DFT results

Formula  Space group  System  Method  Result  measured
AlPO4  P21  -2.4% biaxial strain in the (001) plane  PET-OMat-S (machine-learned potential)  volume 15.6 Å³/atom  unstrained AlPO4 (P3121): volume 12.89 Å³/atom (diffraction)
Co2Al3  I4/mmm  -  r²SCAN  density of states within about 0.2 eV of the Fermi level 0.267 states/eV per atom; spin polarisation near the Fermi level 54.61 %; largest spin moment on one atom 0.766 μB  -
ScZrSnN  P63mc  -  r²SCAN  volume 17.1 Å³/atom  -
C15 TaV2  Fd-3m  -1% uniaxial strain along [110]  PET-OMat-S (machine-learned potential)  lowest optical phonon at the zone centre (negative if imaginary) 147.4 cm⁻¹  -
ScTiRuFe  F-43m  -  AM05+SOC  magnetic moment 0.07 μB/atom  -
ordered Hg0.6Zn0.4Te  R3m  -  HISS+SOC  calculated band gap 0.52 eV  -
ordered Mg0.5Hg0.5Se  R3m  -  GGA-PBEsol  formation energy -0.70 eV/atom  -
Zr2InC MAX phase  -  -  optB86b-vdW  formation energy -0.79 eV/atom  -
Ta2CoAl3  R-3m  at 10 GPa  HSE  volume 13.8 Å³/atom  -
ordered CaHf0.5Zr0.5P2  P2/m  -  HSE  volume 21.0 Å³/atom  -
In2ZrBr6  P-3m1  -  vdW-DF3-opt2  volume 31.9 Å³/atom  -
SrPt2Ag3  P6/mmm  -  r2SCAN+SOC  formation energy -0.29 eV/atom  -